* cubic CoSe2 in Pa-3: DFT-r2SCAN zero-point volume expansion 0.51 % of volume, equilibrium volume at 300 K 17.21 Å³ per atom, mass density at 300 K 6.97 g/cc, static-lattice bulk modulus 91 GPa, bulk modulus at 0 K 89 GPa, bulk modulus at 300 K 87 GPa [experimental value: volume = 16.76 Å³/atom (diffraction), density = 7.1618 g/cm³ (300 K)]